Computed values

formula & space group & case & theory & result & observed \\
\hline
Fe6CoIrPt & #164 & (01-16) surface & r2SCAN meta-GGA & work function Φ 4.91 eV & - \\
NbS & #187 & - & PBEsol+DMFT at 600 K with a fixed double counting, paramagnetic & DMFT gap in the paramagnetic phase 0.0 eV; DMFT quasiparticle mass enhancement m*/m_b 1.11; electronic specific heat coefficient γ per formula unit from dynamical mean-field theory 3.7 mJ/(mol K²); maximum root-mean-square z component of the instantaneous local moment in DMFT 1.72 Bohr magnetons; max. long-lived local moment m_z (DMFT, PM phase) 0.14 Bohr magnetons & - \\
Nb4Mo9N14 & P63/m & - & r2SCAN meta-GGA & magnetic moment per atom 0.00 μB/atom & - \\
HfV2O5 & Cmcm & - & r²SCAN+U & mass per unit volume 6.09 g/cc; energy relative to competing phases 41 meV atom⁻¹ & - \\
Mn7Si2O18 & #136 & - & HSE06 hybrid DFT & mean altermagnetic spin-splitting energy calculated with the HSE06 hybrid functional 0.034 eV & - \\
Cu3InO6 & #10 & - & r2SCAN meta-GGA & mass per unit volume 5.65 g/cc; energy relative to competing phases 119 meV atom⁻¹; cohesive energy per atom 3.93 eV atom⁻¹ & - \\
B3N3I2 & #8 & - & HSE06 hybrid DFT & calculated E_g 1.90 eV & - \\
Ti4Cr2AlSn & #122 & - & r2SCAN meta-GGA & maximum on-site magnetic moment 3.24 Bohr magnetons; saturation magnetization 0.08 T; magnitude of the spin polarisation of the Fermi-level density of states 78 % & - \\
La2WO5 & I4/m & - & r2SCAN meta-GGA & mass per unit volume 7.35 g/cc; energy relative to competing phases 42 meV atom⁻¹; cohesive energy per atom 6.94 eV atom⁻¹ & - \\
Cu2Hf2O5 & #71 & - & r2SCAN meta-GGA & mass per unit volume 8.38 g/cc; energy relative to competing phases 290 meV atom⁻¹; cohesive energy per atom 6.27 eV atom⁻¹ & - \\
BaPd5Bi3 & #63 & - & r2SCAN meta-GGA & magnetic moment per atom 0.00 μB/atom & - \\
ScRu3Ge & #10 & - & r2SCAN meta-GGA & mass per unit volume 9.20 g/cc; energy relative to competing phases 76 meV atom⁻¹; cohesive energy per atom 5.79 eV atom⁻¹; electronic density of states at the Fermi level N(E_F) 0.69 per eV per atom & - \\
Zr6Nb3C2N7 & #166 & - & r2SCAN meta-GGA & cell volume per atom 11.7 Å3/atom & - \\
CaPd6TiSe2S6 & R-3 & (12-32) surface & r2SCAN meta-GGA & surface formation energy 0.64 J/m² & - \\
MoCoPt2 & #139 & - & r2SCAN meta-GGA & E_f -0.19 eV atom⁻¹ & - \\
TbFeO3 & R3c & - & r2SCAN meta-GGA & cell volume per atom 11.6 Å3/atom & TbFeO3 (Pnma): volume 11.39 Å³/atom (diffraction) \\